Computed values

Q: What does PW91 give for TiAu [Pm-3m] (on the lattice of TiZn) (remark: doubtful)?
A: The magnetization M is 0.4 Bohr magnetons per atom.

Task: estimate the DFT (PBEsol) result for Sn2Cu3Ni3 [Pm, #6] (under an applied pressure of 10 GPa).
Answer: atomic volume 12 Å^3/atom

Q: What does PBE0 give for ordered ZnTe0.5S0.5 [P-4m2, #115]?
A: The calculated energy band gap is 2.5 eV.
When ZnTe0.5S0.5 (alloy) is measured, the band gap is 2.36 eV.

Task: estimate the LAK result for NbZrHfN3 [Imm2, #44] (under uniaxial strain of -2% in the [100] direction).
Answer: electronic density of states near the Fermi level (within about 0.2 eV) 0.308 states/eV per atom

Q: What does GW (G0W0@PBEsol) give for ordered LiTa0.5Nb0.5S3 [R3, #146] ((0001) biaxial strain, ε = -2%)?
A: The calculated energy band gap is 1.4 eV.

Task: estimate the SCAN result for RuNi [R-3m] (+1.6% biaxial strain in the (0001) plane).
Answer: electronic density of states near the Fermi level (within about 0.2 eV) 1.086 states/eV per atom and average Fermi velocity 4.445 10⁵ m/s

Task: estimate the DFT-LDA result for MnFe2CoGe2 [P3m1].
Answer: calculated energy band gap 0.0 eV

Q: What does DFT (PBEsol) give for Mo2TaN3 [P-3m1, #164] ((10-10) biaxial strain, ε = +1.5%)?
A: The electronic density of states near the Fermi level (within about 0.4 eV) is 0.427 states/eV per atom, the elastic strain energy is 9.924 meV/atom and the mean in-plane normal stress in the tension-positive convention is 10.54 GPa.

Task: estimate the AM05 result for a two-dimensional structure of InS (+1.2% uniaxial strain along the shortest lattice vector).
Answer: elastic strain energy 0.195 meV/atom and uniaxial stress (tension positive) 0.652 N/m

Q: What does DFT (PBEsol) give for Ag4Cd3Sc [Im-3m, #229]?
A: The calculated energy band gap is 0.0 eV.

Q: What does SevenNet-0 (machine-learned potential) give for Sn8CuAu [C222, #21] (under uniaxial strain of -0.5% in the [010] direction)?
A: The elastic strain energy is 0.051 meV/atom and the applied uniaxial stress (σ > 0 for tension) is -0.118 GPa.

Task: estimate the DFT (PBE) result for ordered SnGe1.5Si0.5N4 [C2, #5] ((001) biaxial strain, ε = +3.6%).
Answer: maximum distance from Si to its first-shell neighbors 1.802 Å and εzz (z normal to the (001) plane) -2.252 %

Task: estimate the SCAN result for B2 NiAl [Pm-3m] (at 8 GPa).
Answer: atomic volume 11 Å^3/atom
Measurements on NiAl (Pm-3m) at ambient pressure find a volume of 11.96 Å³/atom (diffraction).

Q: What does DFT (PBE) give for Sr2HfPbO6 [Fm-3m] (on the lattice of Sr2TiPbO6)?
A: The me* is 0.35 m_e.

Task: estimate the PET-MAD-S 1.6+D3(BJ) (machine-learned potential) result for Zn3BeS4 [P3m1, #156].
Answer: polycrystalline shear modulus in the Voigt-Reuss-Hill approximation 38.64 GPa, isotropic Young's modulus in the Voigt–Reuss–Hill (VRH) scheme 100.2 GPa, elastic constant C11 132.2 GPa, elastic constant C12 59.36 GPa, elastic constant C13 45.47 GPa and elastic constant C33 173.3 GPa

Task: estimate the DFT (PBE) result for AlCl3 [R-3c, #167].
Answer: formation energy -1.4 eV/atom
In experiments on AlCl3 (hexagonal), the formation enthalpy is -704.2 kJ/mol (298 K).

Q: What does DFT (PBE) give for V3Ge [Pm-3m, #221] (keeping the Nb3Ge lattice)?
A: The electronic density of states near the Fermi level (within about 0.2 eV) is 1.462 states/eV per atom.

Q: What does DFT-LDA give for BiSnSbSe4 [R3m, #160]?
A: The electronic density of states near the Fermi level (within about 0.2 eV) is 0.341 states/eV per atom.

Task: estimate the GW (G0W0@PBE) result for GaBP2 [P-4m2, #115] ((001) biaxial strain, ε = -1%).
Answer: calculated energy band gap 1.0 eV

Task: estimate the MACE-MPA-0+D3(BJ) (machine-learned potential) result for HfSiO4 [C2/c, #15].
Answer: formation energy -3.1 eV/atom
As measured, HfSiO4 (hafnon (zircon structure), I41/amd) has a formation enthalpy of -2050.6 kJ/mol (298 K, drop solution calorimetry).

Q: What does DFT (PBE) give for YIn3N4 [Cmmm] (-0.75% biaxial strain in the (100) plane)?
A: The maximum distance from N to its first-shell neighbors is 2.396 Å and the εzz (z normal to the (100) plane) is 0.508 %.

Task: estimate the rev-vdW-DF2 result for ordered GeS0.5Te0.5 [Cm, #8].
Answer: calculated direct gap Eg,dir 0.800 eV

Task: estimate the DFT (PBEsol) result for Al4As3P [P-43m].
Answer: calculated direct gap Eg,dir 1.229 eV

Q: What does MACE-MPA-0 (machine-learned potential) give for ordered HgS0.25Te0.5Se0.25 [Pmm2, #25]?
A: The formation energy is -0.2 eV/atom.

Task: estimate the DFT (PBE) result for fcc Ag.
Answer: elastic constant C44 41.56 GPa, Poisson's ratio from the Hill-averaged bulk and shear moduli 0.362, aggregate compressional wave velocity VP 3.562 km/s, S-wave velocity of the polycrystalline material 1.655 km/s and elastic Debye temperature θD 212.4 K
In experiments on it, the C44 is 46 GPa (single crystal, 300 K), the Poisson's ratio is 0.367 (isotropic), the longitudinal speed of sound is 3.6 km/s (isotropic), the transverse speed of sound is 1.6 km/s (isotropic) and the Debye temperature is 214 K (from elastic constants, from experimental elastic constants).

Q: What does PBE0@PBE give for SnZrCa2O6 [I4/m, #87]?
A: The calculated energy band gap is 6.7 eV.

Q: What does DFT (r2SCAN) give for Zr2ScLiO6 [C2/m, #12] (remark: doubtful: it includes the strain energy of another functional's geometry)?
A: The formation energy is -3.4 eV/atom.

Task: estimate the DFT-LDA result for Al5BP6 [Cm].
Answer: me* 0.33 m_e

Q: What does SevenNet-0 (machine-learned potential) give for Sn3ZnTe4 [Pm-3m, #221]?
A: The polycrystalline shear modulus in the Voigt-Reuss-Hill approximation is 16.08 GPa, the isotropic Young's modulus in the Voigt–Reuss–Hill (VRH) scheme is 42.18 GPa, the elastic constant C11 is 90.59 GPa, the elastic constant C12 is 10.59 GPa, the elastic constant C44 is 7.79 GPa and the Poisson's ratio from the Hill-averaged bulk and shear moduli is 0.311.

Q: What does DFT (r2SCAN) give for a two-dimensional structure of InBiSe3?
A: The EA is 5.9 eV.

Q: What does optB88-vdW give for ordered Zr0.5Ti0.5N [P4/mmm, #123]?
A: The atomic volume is 11 Å^3/atom.

Task: estimate the DFT (PBE) result for In7Ni4Sb [R3m, #160] ((0001) biaxial strain, ε = +1.2%).
Answer: electronic density of states near the Fermi level (within about 0.4 eV) 0.465 states/eV per atom, elastic strain energy 1.850 meV/atom and mean in-plane normal stress in the tension-positive convention 1.302 GPa